{"formula": "Fe2MoHfSb2", "sg": "#160", "case": "Sc on the Hf site, site fraction 1/4", "xc": "DFT-PBEsol", "a-axis lattice constant [angstrom]": 4.186, "unit-cell edge length c [angstrom]": 20.38, "mean distance between the dopant and its 10 nearest neighbours [angstrom]": 2.825, "ΔV_atom/V_atom [%]": 0.135}
{"formula": "Sc2MgO4", "sg": "Fd-3m", "xc": "DFT-PBEsol", "calculated widest band gap in the vicinity of the Fermi level [eV]": 3.832, "calculated energy gap between occupied and unoccupied states [eV]": 3.832}
{"formula": "NbTaK2O6", "sg": "#38", "case": "neutral O vacancy (site 3 of 5), 30-atom supercell", "xc": "WC", "maximum site-projected spin moment [Bohr magnetons]": 0.000}
{"formula": "3C-carborundum", "case": "neutral Si vacancy, supercell of 54 atoms, under carbon-rich conditions", "xc": "DFT-PBE", "remark": "doubtful: it includes the strain energy of another functional's geometry", "formation enthalpy [eV]": 6.77}
{"formula": "Pb4S2SeTe", "sg": "C2/m", "case": "(100) surface, 14.1 Å film", "xc": "DFT-PBEsol", "surface energy γ [J m-2]": 0.47}
{"formula": "FeCo2Ni3", "sg": "C2/m", "xc": "MEAM (force field)", "mean atomic volume [Å3/atom]": 11.2}
{"formula": "GeSSe", "sg": "#5", "case": "neutral Se-on-S antisite defect, 36-atom supercell", "xc": "WC", "calculated widest band gap in the vicinity of the Fermi level [eV]": 1.552, "calculated energy gap between occupied and unoccupied states [eV]": 1.552}
{"formula": "Zn3MgSi4N8", "sg": "#1", "xc": "PBE+D3(BJ)", "calculated band-gap energy [eV]": 3.27}
{"formula": "antiperovskite GaMn3C", "xc": "DFT (r2SCAN)", "remark": "doubtful", "mean atomic volume [Å3/atom]": 12.6, "expt.": "volume 11.83 Å³/atom (diffraction)"}
{"formula": "BAlN2(010) surface", "sg": "#31", "case": "t_film = 20.2 Å", "xc": "DFT-PBEsol", "mean nearest-neighbour (NN) spacing [angstrom]": 1.637, "film thickness (nucleus to nucleus) [angstrom]": 19.19, "shortest interatomic contact [angstrom]": 1.535}
{"formula": "HgCuBa2S4", "sg": "#123", "case": "Se on the S site (5-fold site), site fraction 1/16", "xc": "DFT (r2SCAN)", "ΔE_sub [eV]": 0.05}
{"formula": "ZnPtY(110) surface", "sg": "#107", "case": "t_film = 12.4 Å", "xc": "DFT-PBEsol", "near-Fermi-level density of states (DOS, window half-width ≈ 0.2 eV) [states/eV per atom]": 0.456}
{"formula": "InAl3O6", "sg": "R3", "xc": "DFT-PBEsol", "electron effective mass [m_0]": 0.34}
{"formula": "RuNiCoSi6", "sg": "#44", "xc": "PW91", "calculated band-gap energy [eV]": 0.00}
{"formula": "BeGeAs2(11-20) surface", "sg": "#160", "case": "t_film = 5.7 Å", "xc": "DFT-PBEsol", "surface energy γ [J m-2]": 0.85}
{"formula": "In5GaAs6", "sg": "Pm", "xc": "DFT (LDA)", "mass per unit volume [g/cc]": 5.697, "mean nearest-neighbour (NN) spacing [angstrom]": 2.551, "a-axis lattice constant [angstrom]": 7.311, "lattice constant b [angstrom]": 4.216, "unit-cell edge length c [angstrom]": 10.34, "β (conventional cell) [degrees]": 90.05}
{"formula": "ZnSnS2", "case": "freestanding sheet", "xc": "hybrid DFT (HSE06)", "remark": "doubtful", "ionization potential (IP) [eV]": 6.59}
{"formula": "Ge4S2SeTe", "sg": "#6", "xc": "DFT (LDA)", "G_VRH [GPa]": 24.67, "VRH Young's modulus [GPa]": 61.49, "Hill-averaged Poisson ratio": 0.246}
{"formula": "AlGa2PAs2(010) surface", "sg": "#8", "case": "t_film = 4.0 Å", "xc": "DFT (r2SCAN)", "surface energy γ [J m-2]": 0.65}
{"formula": "α-gallia(0001) surface", "sg": "#167", "case": "t_film = 6.8 Å", "xc": "DFT (LDA)", "remark": "doubtful: it includes the strain energy of another functional's geometry", "surface energy γ [J m-2]": 1.05}
{"formula": "NbTaP2", "sg": "#8", "xc": "DFT (r2SCAN)", "remark": "doubtful: it includes the strain energy of another functional's geometry", "ΔHf [eV atom⁻¹]": -1.05}
{"formula": "CoWB(001) surface", "sg": "#62", "case": "t_film = 13.1 Å", "xc": "DFT-PBEsol", "near-Fermi-level density of states (DOS, window half-width ≈ 0.2 eV) [states/eV per atom]": 0.577}
{"formula": "CuTa(11-20) surface", "sg": "#166", "case": "t_film = 5.5 Å", "xc": "DFT-PBEsol", "calculated band-gap energy [eV]": 0.00}
{"formula": "SnSb2Te4", "sg": "#166", "xc": "rev-vdW-DF2", "mean atomic volume [Å3/atom]": 32.6, "expt.": "volume 31.94 Å³/atom (diffraction)"}